{"formula": "Mg3NiO4", "sg": "I4/mmm, tetragonal", "xc": "r2SCAN+U", "modulus of elasticity in shear [GPa]": 128, "elastic modulus [GPa]": 310}
{"formula": "Dy4MgCo", "sg": "F-43m", "xc": "PBEsol+DMFT at 600 K with a fixed double counting, paramagnetic", "remark": "4f levels left out; 4f moments left out", "paramagnetic DMFT band gap [eV]": 0.0, "DMFT quasiparticle mass enhancement m*/m_b": 1.03, "DMFT Sommerfeld coefficient per mole of formula units [mJ/(mol K²)]": 16.5, "largest DMFT instantaneous on-site magnetic moment (z component) [μB]": 1.41, "maximum persistent local moment μ_loc (one Cartesian component, paramagnetic DMFT) [μB]": 0.08}
{"formula": "SrY2F8", "sg": "C2/m, monoclinic", "xc": "r2SCAN", "mean atomic volume [A^3/atom]": 13.2}
{"formula": "TiOF2", "sg": "P4/mmm, tetragonal", "xc": "r2SCAN", "ρ_calc [g cm⁻³]": 3.03, "energy above the lowest-energy combination of other phases [meV per atom]": 109, "cohesive energy (E_coh) [eV/atom]": 5.78, "experiment": "TiOF2 (cubic, Pm-3m): density 3.09 g/cm³ (X-ray diffraction)"}
{"formula": "MgZr2Ag(111)", "sg": "P4/mmm, tetragonal", "xc": "r2SCAN", "work function [eV]": 4.07}
{"formula": "K2HgSnSe4", "sg": "I-42m, tetragonal", "xc": "r2SCAN", "net magnetic moment μ [Bohr magnetons per atom]": 0.00}
{"formula": "LiNbO2", "sg": "P63/mmc", "xc": "HSE06, with r2SCAN's spin-orbit correction", "computed band-gap energy (E_g) in the PV cell [eV]": 2.36}
{"formula": "PuGa5", "sg": "Immm, orthorhombic", "xc": "r2SCAN", "mean atomic volume [A^3/atom]": 19.1}
{"formula": "CaPb3Se4(010)", "sg": "Cmmm, orthorhombic", "xc": "r2SCAN+rVV10", "specific surface energy [J m⁻²]": 0.41}
{"formula": "WC-type OsB", "xc": "r2SCAN, Reuss's bound at 300 K", "r2SCAN-calculated K_Reuss at 300 K [GPa]": 359.7, "experiment": "bulk modulus 431 GPa (powder)"}
{"formula": "Sc6Ni2Ru", "sg": "Immm, orthorhombic", "xc": "r2SCAN", "mean atomic volume [A^3/atom]": 18.9}
{"formula": "VP2", "sg": "C2/m", "xc": "r2SCAN", "formation energy per atom [eV/atom]": -0.66}
{"formula": "Li4RuH5", "sg": "I4/m, tetragonal", "xc": "r2SCAN", "net magnetic moment μ [Bohr magnetons per atom]": 0.00}
{"formula": "Y2Ni2Ga7Ge", "sg": "I4mm, tetragonal", "xc": "PBEsol+DMFT at 600 K with a fixed double counting, paramagnetic", "paramagnetic DMFT band gap [eV]": 0.0, "DMFT quasiparticle mass enhancement m*/m_b": 1.05, "DMFT Sommerfeld coefficient per mole of formula units [mJ/(mol K²)]": 11.3, "largest DMFT instantaneous on-site magnetic moment (z component) [μB]": 0.98, "maximum persistent local moment μ_loc (one Cartesian component, paramagnetic DMFT) [μB]": 0.03}
{"formula": "Fe2GeO4", "sg": "Fd-3m, cubic", "case": "start: HSE06", "xc": "spin-polarised G0W0 from HSE06", "energy of the lowest unoccupied d state relative to the CBM (G0W0 on HSE06) [eV]": 1.33}
{"formula": "calcite-type SrCO3", "xc": "r2SCAN", "incompressibility [GPa]": 69, "experiment": "SrCO3 (Pnma): bulk modulus 62 GPa (powder, high-pressure X-ray diffraction)"}
{"formula": "K2LiRuH6", "sg": "P-3m1, trigonal", "xc": "r2SCAN", "remark": "the magnetic order is undecided", "net magnetic moment μ [Bohr magnetons per atom]": 0.10}
{"formula": "Y3AlO6", "sg": "Cmc21", "xc": "diffusion Monte Carlo on cohesion (with LDA's fixed nodes)", "DMC cohesive energy [eV/atom]": 7.18}
{"formula": "tetragonal TaNi3", "xc": "the RPA on a reaction (on r2SCAN's orbitals)", "RPA energy released on N2 uptake [eV per molecule]": 2.55}
{"formula": "Sr3P6O6N8", "sg": "P-3, trigonal", "xc": "r2SCAN", "mean atomic volume [A^3/atom]": 12.1, "experiment": "volume 12.08 Å³/atom (293 K, diffraction)"}
{"formula": "Y4Ni3Pb4", "sg": "R3, rhombohedral", "xc": "r2SCAN", "ρ_calc [g cm⁻³]": 8.46, "energy above the lowest-energy combination of other phases [meV per atom]": 228, "cohesive energy (E_coh) [eV/atom]": 4.10, "density of states at the Fermi level [per eV per atom]": 0.60}
{"formula": "Ca3Ni7B2", "sg": "R-3m, rhombohedral", "xc": "r2SCAN", "ρ_calc [g cm⁻³]": 5.79, "energy above the lowest-energy combination of other phases [meV per atom]": -30, "cohesive energy (E_coh) [eV/atom]": 4.58, "density of states at the Fermi level [per eV per atom]": 0.21}
{"formula": "Mg2Te3O8", "sg": "C2/c, monoclinic", "xc": "r2SCAN", "incompressibility [GPa]": 50}
{"formula": "V2Si2O7", "sg": "P-1, triclinic", "xc": "HSE06", "max. atomic moment [μB]": 1.54, "magnetic polarization J [T]": 0.00, "magnetic energy difference ΔE = E_other − E_FM (lowest-energy other order) [meV per magnetic atom]": -7}
{"formula": "CuAsTe", "sg": "Pbcn, orthorhombic", "xc": "r2SCAN", "modulus of elasticity in shear [GPa]": 21, "elastic modulus [GPa]": 56.7}
{"formula": "MnCu8", "sg": "I4/mmm, tetragonal", "xc": "r2SCAN", "net magnetic moment μ [Bohr magnetons per atom]": 0.00}
{"formula": "Pb3SnTe4(310)", "sg": "Pm-3m, cubic", "xc": "r2SCAN+rVV10", "specific surface energy [J m⁻²]": 0.41}
{"formula": "Au2I3Br", "sg": "P-1, triclinic", "xc": "r2SCAN+rVV10", "modulus of elasticity in shear [GPa]": 5, "elastic modulus [GPa]": 13}
{"formula": "Ho4AsS3", "sg": "Pm-3m, cubic", "xc": "r2SCAN", "incompressibility [GPa]": 101}
{"formula": "Zr3Fe4Sn4(001)", "sg": "Pnma, orthorhombic", "xc": "r2SCAN", "work function [eV]": 4.17}
{"formula": "A15 Ta3Sn", "xc": "r2SCAN", "mean atomic volume [A^3/atom]": 18.5, "experiment": "volume 18.36 Å³/atom (diffraction)"}
{"formula": "CrB-type YGe", "sg": "Cmcm", "xc": "r2SCAN", "mean linear thermal expansion coefficient at 300 K within the full quasi-harmonic approximation (r2SCAN) [×10⁻⁶ K⁻¹]": 12.6, "proportion of the positive part of the thermal expansion coefficient α at 300 K cancelled by phonons with Grüneisen parameter γ < 0, from the r2SCAN functional [%]": 0.00, "minimum principal CTE α_min at 300 K (r2SCAN) [×10⁻⁶ K⁻¹]": 3.2, "r2SCAN linear thermal expansion coefficient (LTEC) along the direction of maximum expansion at 300 K [×10⁻⁶ K⁻¹]": 18.9}